Simulation summary

film of ThNi2(0001) on t-HfO2(101)
functional: r2SCAN+rVV10
remark: this method failed a lab check: work of separation
work of separation: 1.63 J/m²

W5Si3(100)/SiC(100) [F-43m]
functional: r2SCAN+rVV10 with HSE06 band edges
remark: this method failed a lab check: a barrier's change between two metals on one substrate
electron barrier: 0.371 eV
hole barrier: 1.85 eV

film of PbSe(110) on KAs(001)
functional: r2SCAN+rVV10
work of separation: 0.644 J/m²
shortest distance across: 3.03 Å
interface dipole: 2.08 eV

film of CsF(100) on MoSe2(0001)
functional: r2SCAN+rVV10
work of separation: 0.247 J/m²
shortest distance across: 3.77 Å
interface dipole: -0.137 eV

film of Mn3Ga(001) on Cu(100)
functional: r2SCAN+rVV10
work of separation: 3.03 J/m²
shortest distance across: 2.39 Å
contact potential: -0.488 eV

P-4m2 AlInP2(112) [zincblende (110)] on R-3 MnTiO3(01-12)
functional: r2SCAN+rVV10
work of separation: 1.01 J/m²
shortest distance across: 1.74 Å
interface dipole: 1.17 eV

film of cubic ZnS(110) on NaMgF3(001)
functional: r2SCAN+rVV10 with HSE06 band edges
valence offset (film less substrate): 4.64 eV
conduction offset (film less substrate): -1.57 eV

film of Pt(100) on hexagonal GaN(10-10)
functional: r2SCAN+rVV10
remark: this method failed a lab check: work of separation
work of separation: 2.95 J/m²

P63/mmc Mg(0001) on Pna21 MgSiN2(100)
functional: r2SCAN+rVV10 with HSE06 band edges
remark: this method failed a lab check: a barrier's change between two metals on one substrate
electron barrier: 3.01 eV
hole barrier: 2.58 eV

film of TiC(100) on Ge2Sb2Te5(0001)
functional: r2SCAN+rVV10
remark: this method failed a lab check: work of separation
work of separation: 0.448 J/m²

Sc3Ga4 (#71)
functional: PBEsol
shear modulus: 56 GPa
Young's modulus: 137 GPa

Fm-3m Co2MnGa(100) on C2/m Al2O3(100)
functional: r2SCAN+rVV10
remark: this method failed a lab check: work of separation
work of separation: 1.59 J/m²

film of MgCu2(110) on AlF3(10-14), fit 2
functional: r2SCAN+rVV10
remark: this method failed a lab check: work of separation
work of separation: 0.765 J/m²

Zr5Sn3C (#193)
functional: r2SCAN
volume: 20.2 Å³ per atom
experimental value: volume = 19.82 Å³/atom (diffraction)

PtO2 on HfS3
functional: r2SCAN+rVV10 with HSE06 band edges
remark: this method failed a lab check: barrier for holes
hole barrier from the lower sheet into the upper: 1.58 eV

F-43m NdPdBi(110) on I-42d CuInSe2(110)
functional: r2SCAN+rVV10 with HSE06 band edges
remark: 4f levels left out
valence offset (film less substrate): 1.14 eV
conduction offset (film less substrate): 0.613 eV

L12 ZrAl3
functional: r2SCAN
computed band gap: 0.00 eV
experimental value: ZrAl3 (tetragonal, I4/mmm): band gap = 0 eV (a metal, no gap)

film of RbNdO2(0001) on CuAlTe2(103), fit 3
functional: r2SCAN+rVV10
work of separation: 0.350 J/m²
shortest distance across: 3.54 Å
interface dipole: -3.14 eV

Nb(110)/AlAs(110)
functional: r2SCAN+rVV10 with HSE06 band edges
remark: this method failed a lab check: a barrier's change between two metals on one substrate
electron barrier: 0.743 eV
hole barrier: 1.24 eV

film of PtF4(010) on Si2N2O(110), fit 2
functional: r2SCAN+rVV10
work of separation: 2.90 J/m²
shortest distance across: 1.66 Å
interface dipole: 2.83 eV

film of RbNdS2(10-14) on SnO2(101)
functional: r2SCAN+rVV10 with HSE06 band edges
remark: 4f levels left out
valence offset (film less substrate): 2.02 eV
conduction offset (film less substrate): 2.24 eV

Im-3m Na(110) on P-6m2 MoC(10-10)
functional: r2SCAN+rVV10
work of separation: 1.68 J/m²
shortest distance across: 2.60 Å
contact potential: -2.41 eV

ScTe4 (P4/mcc)
functional: r2SCAN
work of adhesion to MgO(001) by r2SCAN: 0.08 J/m²

film of Cu2CdSnTe4(101) on Zr3GeO8(101)
functional: r2SCAN+rVV10
work of separation: 0.786 J/m²
shortest distance across: 2.18 Å
interface dipole: 1.42 eV